Benchmark for KTbMo2O8 (Pbcn)

Volume. Calculations give 15.55 Å³/atom with r2SCAN. Measurements give 15.33 Å³/atom (100 K, diffraction).